InAl$_{3}$P$_{2}$As$_{2}$ (R3m), -0.75% equibiaxial strain in (0001) by PBEsol → calculated minimum direct band gap 1.671 eV
6R-TaSe$_{2}$ (R3m), initial space group R3m, form 2 by PBE+D3(BJ) → E$_{form}$ -0.81 eV atom⁻¹
Ba$_{2}$PbTiO$_{6}$ (Pmm2), -2.4% uniaxial deformation along [100] by revTPSS (remark: doubtful) → hole conductivity effective mass (directional harmonic mean) 2.086 m_0
WReS$_{2}$Se$_{2}$ (Pm), under biaxial strain of +4.5% in the (001) plane, other dimensions fixed by PBE+D3(BJ) → ΔE vs. the undeformed cell 36.48 meV atom⁻¹, mean in-plane stress σ$_{∥}$ (positive = tensile) 6.704 GPa
TiWCo$_{6}$ (P4/mmm), +2.25% equibiaxial strain in (001) by LDA → calculated band-gap energy 0.00 eV
Pt4GeV (P-6m2), +2.4% biaxial strain in the (0001) plane, other dimensions held by AM05 → DOS near E$_{F}$ (about ±0.2 eV) 0.942 states/eV per atom, spin polarization ratio near the Fermi energy 28.69 %, maximum local spin moment 1.006 μB, ΔE vs. the undeformed cell 27.42 meV atom⁻¹, mean in-plane stress σ$_{∥}$ (positive = tensile) 11.76 GPa
In$_{2}$GaAlN$_{4}$ (Pc), -0.8% equibiaxial strain in (001) by PBE → ΔE vs. the undeformed cell 1.792 meV atom⁻¹, mean in-plane stress σ$_{∥}$ (positive = tensile) -2.691 GPa
Cs$_{2}$SrV$_{4}$O$_{12}$ (P4/mmm), +3% uniaxial deformation along [001] by PBEsol → V/N 18.6 Å³/atom [observed: unstrained Cs2SrV4O12 (P4/mmm): volume = 18.40 Å³/atom (diffraction)]
Sc$_{2}$GaY$_{2}$N$_{5}$ (I4/mmm), +0.5% uniaxial deformation along [100] by PET-MAD-S 1.6 (machine-learned potential) → ΔE vs. the undeformed cell 0.282 meV atom⁻¹, σ$_{uniaxial}$ (tensile > 0) 1.434 GPa
SnPBr (P3m1) by LDA → calculated minimum direct band gap 1.030 eV
Ba2LaNbO6 (C2/m) by PBEsol → V/N 15.8 Å³/atom [observed: volume = 15.61 Å³/atom (300 K, diffraction)]
ordered Al$_{2}$Se$_{1.5}$Te$_{1.5}$ (P2/m), +1.5% equibiaxial strain in (001) by r²SCAN+rVV10 → calculated band-gap energy 0.00 eV
Hg2SSe (R-3m) by PET-MAD-S 1.6 (machine-learned potential) (remark: without LO-TO splitting) → highest-frequency Γ mode without LO–TO splitting 196 cm⁻¹
NbAlP2 (P3m1), at 12 GPa by PBEsol (remark: doubtful: the k-mesh, or the interpolation on it, may be too coarse) → DOS near E$_{F}$ (about ±0.2 eV) 0.852 states/eV per atom, mean Fermi velocity ⟨v$_{F}$⟩ 3.332 10⁵ m/s
Rh (Fm-3m) by PBE → DOS near E$_{F}$ (about ±0.2 eV) 1.383 states/eV per atom, mean Fermi velocity ⟨v$_{F}$⟩ 5.807 10⁵ m/s, G$_{Hill}$ 148.3 GPa, Hill-averaged Young's modulus 372.1 GPa, c$_{11}$ 401.8 GPa, c$_{12}$ 178.2 GPa [observed: shear modulus = 147 GPa (fcc, 298 K, annealed), Young's modulus = 386 GPa (fcc), C11 = 413 GPa (fcc, 300 K), C12 = 193.5 GPa (single crystal, 300 K)]
GaN, -0.75% equibiaxial strain in (0001) by PBE0@PBE → calculated band-gap energy 3.63 eV [observed: unstrained GaN (wurtzite, P63mc): band gap = 3.4 eV (optical)]
Sn3Se2Te (I4/mmm), -1% biaxial strain in the (100) plane by PBEsol → calculated band-gap energy 0.00 eV
Ba2SrTi3O9 (Cmmm), +3% biaxial strain in the (001) plane by PBEsol → electron band mass 0.60 m_0
LaAgOS (P3m1) by HSE06@PBE → calculated band-gap energy 1.32 eV
ZrTaSi$_{2}$ (P2$_{1}$/m), -1.6% uniaxial deformation along [001] by PBEsol → V/N 16.0 Å³/atom
ScPO$_{4}$ (I$\bar{4}$) by revPBE+D3(BJ)-ATM (remark: without LO-TO splitting) → highest-frequency Γ mode without LO–TO splitting 1005 cm⁻¹
corundum-type In$_{2}$O$_{3}$ (R$\bar{3}$c), under biaxial strain of +2% in the (11$\bar{2}$0) plane, other dimensions fixed by PBEsol (remark: doubtful) → ΔE vs. the undeformed cell 10.30 meV atom⁻¹
TiSiO$_{4}$ (P6$_{3}$mc), under biaxial strain of +1% in the (0001) plane, other dimensions fixed by PBEsol → calculated minimum direct band gap 3.988 eV
ordered CdS$_{0.625}$Se$_{0.375}$ (P3m1) by PBEsol → hole conductivity effective mass (directional harmonic mean) 0.294 m_0
AlInPAs (R3m) by r2SCAN → hole conductivity effective mass (directional harmonic mean) 0.219 m_0
ZrNi4Zn (F-43m), +0.8% biaxial strain in the (110) plane by PBEsol → ρ 8.629 g/cm^3, average nearest-neighbor distance 2.483 Å, shortest center-to-vertex distance in the Ni coordination polyhedron 2.331 Å, maximum distance from Ni to its first-shell neighbors 2.401 Å, perpendicular strain ε$_{⊥}$ along the (110) normal -0.679 %
defect chalcopyrite ZnGa$_{2}$Se$_{4}$ (I$\bar{4}$), under +1.5% shear between [110] and [001] by optB88-vdW → hole conductivity effective mass (directional harmonic mean) 0.281 m_0, ΔE vs. the undeformed cell 0.671 meV atom⁻¹, shearing stress 0.535 GPa
ordered Sn$_{0.2}$Si$_{0.3}$Ge$_{0.5}$ (I$\bar{4}$m2) by rSCAN → calculated minimum direct band gap 0.317 eV
CoNi$_{3}$SiGe$_{3}$ (Pm), under +2.25% shear between [100] and [010] by WC → DOS near E$_{F}$ (about ±0.2 eV) 0.301 states/eV per atom
SnSi$_{2}$C$_{3}$ (P3m1) by r²SCAN+rVV10 → E$_{form}$ 0.55 eV atom⁻¹
LaScB$_{2}$O$_{6}$ (R$\bar{3}$), +1.5% uniaxial deformation along [11$\bar{2}$0] by PBEsol → V/N 11.7 Å³/atom
HfNbO₄ (Pc, no. 7) by PET-OMat-S (machine-learned potential) → V/N 11.5 Å³/atom